Simulation summary

crystal  symmetry  system  method  result  experiment
Mo2NbS8W  Cm, monoclinic  uniaxially strained by -2.4% along [010]  PBE+D3(BJ)  cell parameter a 11.94 angstrom; b 3.122 angstrom; c 11.15 angstrom; D_calc 5.871 g/cm^3; avg. NN distance r_NN 2.401 angstrom; shortest bond length from W to its first coordination sphere 2.394 angstrom  -
Ni4O7Rb2Zn2  P4_2/mnm, tetragonal  -  PBE+U  cell parameter a 10.29 angstrom; c 3.793 angstrom  -
AgHgIn6  P-6m2, hexagonal  (0001) biaxial strain, ε = -0.5%  PBEsol  cell parameter a 6.497 angstrom; c 5.207 angstrom; D_calc 8.702 g/cm^3; avg. NN distance r_NN 3.187 angstrom; shortest bond length from Hg to its first coordination sphere 3.204 angstrom; first-shell Hg bond distance (max.) 3.249 angstrom  -
CoGeIrSi  P2_1, monoclinic  uniaxially strained by -1% along [001]  r2SCAN  cell parameter a 4.602 angstrom; b 4.747 angstrom; c 4.709 angstrom; D_calc 11.36 g/cm^3; avg. NN distance r_NN 2.322 angstrom; shortest bond length from Si to its first coordination sphere 2.288 angstrom  -
Bi2CoIrO6  P4mm, tetragonal  -  rev-vdW-DF2  cell parameter a 3.908 angstrom; c 8.038 angstrom; D_calc 10.35 g/cm^3; avg. NN distance r_NN 2.057 angstrom  -
Cd2Mn2Ta2O9  P-3c1  -  PBE+U  cell parameter a 5.531 angstrom; c 14.53 angstrom  -
Er11Fe4P6  C2/m, monoclinic  -  PBE  cell parameter a 17.07 angstrom; b 3.947 angstrom; c 13.01 angstrom; β angle of the conventional unit cell 104.6 deg  -
Cu3Mn3O8  R-3m, rhombohedral  -  PBE+U  cell parameter a 5.991 angstrom; c 14.52 angstrom  -
F4KNaNi  Fmm2, orthorhombic  at a pressure of 5 GPa  PBE  cell parameter a 5.533 angstrom; b 5.532 angstrom; c 12.24 angstrom; D_calc 3.489 g/cm^3; avg. NN distance r_NN 2.083 angstrom; shortest bond length from Ni to its first coordination sphere 1.958 angstrom  -
C2N4Ti3V3  C2/m, monoclinic  (001) biaxial strain, ε = +1.2%  PBE  cell parameter a 10.02 angstrom; b 3.011 angstrom; c 8.354 angstrom; D_calc 5.481 g/cm^3; avg. NN distance r_NN 2.043 angstrom; shortest bond length from Ti to its first coordination sphere 2.048 angstrom  -
In4SSe3  P3m1, trigonal  (0001) biaxial strain, ε = +1%  PBE+D3(BJ)  cell parameter a 4.035 angstrom; c 16.50 angstrom; D_calc 5.197 g/cm^3; avg. NN distance r_NN 2.639 angstrom; shortest bond length from Se to its first coordination sphere 2.659 angstrom; first-shell Se bond distance (max.) 2.662 angstrom  -
Mg2Ag3VO6  Fddd  -  PBE+U  cell parameter a 6.608 angstrom; b 9.341 angstrom; c 18.15 angstrom  -
Eu2GeSe4  P2_1, monoclinic  -  PBE+U  cell parameter a 7.040 angstrom; b 7.259 angstrom; c 8.456 angstrom; β angle of the conventional unit cell 107.9 deg  a = 6.964, b = 7.055, c = 8.4 Å (single crystal, 295 K, single-crystal X-ray diffraction, on the paper's own axes)
2H-SnS2  P-3m1  +0.5% biaxial strain in the (0001) plane  PBE+D3(BJ)  cell parameter a 3.689 angstrom; c 5.750 angstrom; D_calc 4.481 g/cm^3; avg. NN distance r_NN 2.589 angstrom; shortest bond length from Sn to its first coordination sphere 2.589 angstrom; first-shell Sn bond distance (max.) 2.589 angstrom  unstrained SnS2 (CdI2 type (C6), P-3m1): a = 3.645 Å; unstrained SnS2 (P-3m1): density = 4.49 g/cm³
ZrTiSiGe  Pmmm  -  r2SCAN  cell parameter a 3.792 angstrom; b 3.803 angstrom; c 4.750 angstrom; D_calc 5.815 g/cm^3; avg. NN distance r_NN 2.685 angstrom  -
B2 AgLu  -  -  PBE  cell parameter a 3.562 angstrom; D_calc 10.39 g/cm^3; avg. NN distance r_NN 3.085 angstrom  a = 3.54 Å (CsCl type, 298 K)